epsilon-Hf3N2, at 4.5 GPa by HSE06 → lowest Γ-point phonon frequency excluding acoustic modes (imaginary reported as negative) 100.6 1/cm
CS14 in #166, at 6 GPa by SevenNet-0+D3(BJ) (machine-learned potential) → lowest Γ-point phonon frequency excluding acoustic modes (imaginary reported as negative) 16.30 1/cm
NiV5 in #10 by HSE06 → lowest Γ-point phonon frequency excluding acoustic modes (imaginary reported as negative) 95.73 1/cm
AgAlSe2 in #156, uniaxial [1-100] strain of -0.75% by HSE06 → lowest Γ-point phonon frequency excluding acoustic modes (imaginary reported as negative) 38.03 1/cm
Cs2SrF4 in I4/mmm, +1% biaxial strain in the (001) plane by HSE06 → lowest Γ-point phonon frequency excluding acoustic modes (imaginary reported as negative) 16.30 1/cm
GaIn3P3Sb in #160, uniaxial ε_[1-100] = +3%, ε⊥ = 0 by r²SCAN → lowest Γ-point phonon frequency excluding acoustic modes (imaginary reported as negative) 40.56 1/cm
CHf3N3Zr in #221 by SOGGA → lowest Γ-point phonon frequency excluding acoustic modes (imaginary reported as negative) 154.9 1/cm
Cd2CsKP2 in #164 by PET-OMat-S (machine-learned potential) → lowest Γ-point phonon frequency excluding acoustic modes (imaginary reported as negative) 40.96 1/cm, κl,avg (300 K) 0.859 W/m·K, κ_lat ⊥ c at 300 K 1.100 W/m·K, c-axis κ_lat at 300 K 0.377 W/m·K, isotopically pure lattice thermal conductivity κ_pure at 300 K, averaged over x, y and z 0.863 W/m·K
B2FeMn3 in #42, ε_biax = +2% in the (001) plane, all other strains zero by PBEsol → lowest Γ-point phonon frequency excluding acoustic modes (imaginary reported as negative) 236.5 1/cm
Zn4SeTe3 in I-42m by PET-OMAD-S (machine-learned potential) → lowest Γ-point phonon frequency excluding acoustic modes (imaginary reported as negative) 54.78 1/cm
Ag2Rb2SeTe in #187, (10-10) biaxial strain, ε = -3% by vdW-DF3-opt2 → lowest Γ-point phonon frequency excluding acoustic modes (imaginary reported as negative) 43.49 1/cm
AlAsGa4P4 in #119 by r²SCAN → lowest Γ-point phonon frequency excluding acoustic modes (imaginary reported as negative) 74.79 1/cm
O2S in #19, at 2 GPa by r²SCAN+D3(BJ) → lowest Γ-point phonon frequency excluding acoustic modes (imaginary reported as negative) 72.79 1/cm
Ba2SrSO6 in Fm-3m, at 1.5 GPa by r²SCAN → lowest Γ-point phonon frequency excluding acoustic modes (imaginary reported as negative) 118.8 1/cm, ⟨ε∞⟩ 3.852, n∞ (orientational average) 1.962, linear birefringence (e-ray index minus o-ray index) 0.000
NbNi2Si3 in #115 by PBEsol → lowest Γ-point phonon frequency excluding acoustic modes (imaginary reported as negative) 146.7 1/cm
LaNRu2Si2 in #139 by HISS → lowest Γ-point phonon frequency excluding acoustic modes (imaginary reported as negative) 54.56 1/cm
layered CoLiO2 in #166, uniaxial [1-100] strain of +1.2% by PBEsol → lowest Γ-point phonon frequency excluding acoustic modes (imaginary reported as negative) 225.8 1/cm, κl,avg (300 K) 25.72 W/m·K, κ_lat ⊥ c at 300 K 35.26 W/m·K, c-axis κ_lat at 300 K 6.644 W/m·K, isotopically pure lattice thermal conductivity κ_pure at 300 K, averaged over x, y and z 26.14 W/m·K; vs expt.: unstrained CoLiO2 (R-3m): thermal conductivity 4 W/(m K) (polycrystal, 280 K, steady-state)
AuNTi3 in #221, (001) biaxial strain, ε = +1% by HISS (remark: doubtful: the cells may be in different spin or electronic states, so their differences needn't come from the stated change) → lowest Γ-point phonon frequency excluding acoustic modes (imaginary reported as negative) 137.7 1/cm
Br6PRb in #12 by r²SCAN → lowest Γ-point phonon frequency excluding acoustic modes (imaginary reported as negative) 22.82 1/cm
Mn4NiPt3 in #123, lattice parameters set to Mn4Co3Ni values by PBEsol → lowest Γ-point phonon frequency excluding acoustic modes (imaginary reported as negative) 89.20 1/cm
AlB2GaP4 in #6, ε_biax = -2.4% in the (100) plane, all other strains zero by MACE-MPA-0 (machine-learned potential) → lowest Γ-point phonon frequency excluding acoustic modes (imaginary reported as negative) 56.12 1/cm
Pb4Si3C in P3m1 by LDA → lowest Γ-point phonon frequency excluding acoustic modes (imaginary reported as negative) 31.36 1/cm
AcBrS in #129, uniaxial [001] strain of +1.2% by r²SCAN → lowest Γ-point phonon frequency excluding acoustic modes (imaginary reported as negative) 60.13 1/cm, ⟨ε∞⟩ 4.397, n∞ (orientational average) 2.097, linear birefringence (e-ray index minus o-ray index) -0.081
Cu3S4Sb in #215, uniaxial [111] strain of +2.4% by PET-OMat-S (machine-learned potential) → lowest Γ-point phonon frequency excluding acoustic modes (imaginary reported as negative) 69.70 1/cm
AuBO2 in #69 by HSE06 → lowest Γ-point phonon frequency excluding acoustic modes (imaginary reported as negative) 86.49 1/cm
Hf2TaNbGe2 in Immm, +3% shear strain between [001] and [010] by PET-OMAD-S (machine-learned potential) → lowest Γ-point phonon frequency excluding acoustic modes (imaginary reported as negative) 86.27 1/cm
AuCa4Cu3Ga2 in #8, (001) biaxial strain, ε = -1% by r²SCAN → lowest Γ-point phonon frequency excluding acoustic modes (imaginary reported as negative) 63.86 1/cm
AgIrTi4 in #123, at 4 GPa by HSE06 → lowest Γ-point phonon frequency excluding acoustic modes (imaginary reported as negative) 91.65 1/cm
CsF6GeLi in #149, (0001) biaxial strain, ε = +3% by PBEsol → lowest Γ-point phonon frequency excluding acoustic modes (imaginary reported as negative) 44.71 1/cm
Ba2GeSiZn2 in #187, lattice parameters set to Ba2Zn2SiSn values by MACE-MPA-0 (machine-learned potential) → lowest Γ-point phonon frequency excluding acoustic modes (imaginary reported as negative) 56.78 1/cm
Al2N3Sc in #44 by PET-OMAD-S (machine-learned potential) → lowest Γ-point phonon frequency excluding acoustic modes (imaginary reported as negative) 204.1 1/cm, κl,avg (300 K) 79.75 W/m·K, isotopically pure lattice thermal conductivity κ_pure at 300 K, averaged over x, y and z 79.81 W/m·K
Ba2Bi3 in #71, (001) biaxial strain, ε = +1% by r²SCAN → lowest Γ-point phonon frequency excluding acoustic modes (imaginary reported as negative) 41.74 1/cm